crystal  space group  case  experiment  theory  cell volume per atom [Å^3/atom]
GaCuO2  Cmmm, No. 65  -  GaCuO2 (R-3m): volume 11.32 Å³/atom (diffraction)  DFT (PBE)  13.0
GaTlTe2  P-6m2, No. 187  -  GaTlTe2 (I4/mcm): volume 30.48 Å³/atom (diffraction)  PBE+D3(BJ)  33.1
MoSiC2  P-4m2, No. 115  (001) biaxial strain, ε = +1%  -  DFT-LDA  11.7
cubic perovskite TiSrO3  -  -  volume 11.91 Å³/atom (diffraction)  SevenNet-l3i5 (machine-learned potential)  12.3
Zn4CdSSe4  R3m, No. 160  -  -  DFT (PBE)  24.0
TaNbO5  P2/m  -1.2% biaxial strain in the (001) plane  -  r2SCAN meta-GGA  16.9
Li  Im-3m, No. 229  -  volume 21.61 Å³/atom (293 K, diffraction)  DFT (PBEsol)  20.3
AlGaO3  R3, No. 146  -  -  MACE-MPA-0 (machine-learned potential)  9.7
Sn2CuAu  P3m1, No. 156  (0001) biaxial strain, ε = -2.4%  -  CHGNet 0.3.0 (machine-learned potential)  21.2
SnZnO3  R3c, No. 161  -  -  rev-vdW-DF2  11.8
Zn2SnSiO6  R3  -2.4% biaxial strain in the (0001) plane  -  DFT (PBE)  10.2
Sn2CuAg5  Pmm2, No. 25  (100) biaxial strain, ε = -3%  -  PET-OMAD-S (machine-learned potential)  17.0
Mo4TaTi  Amm2, No. 38  -  -  DFT (PBE)  16.2
TiZrBa2O6  Fm-3m, No. 225  -  -  DFT (PBEsol)  13.5
AlPd3Zr2Cl2  I-4m2, No. 119  -  -  PBE+D3(BJ)  19.9
8H-SiC  P63mc  -0.8% biaxial strain in the (0001) plane  unstrained SiC (8-layer polytype, P63mc): volume 10.34 Å³/atom (diffraction)  Tersoff (force field)  9.7